compound, symmetry, case, functional, volume [Å³/atom], lab value
hexagonal Ti₂Sn, #194, +3% uniaxial strain along [11-20], r2SCAN+rVV10, 18.3, unstrained Ti2Sn (P63/mmc): volume = 17.81 Å³/atom (diffraction)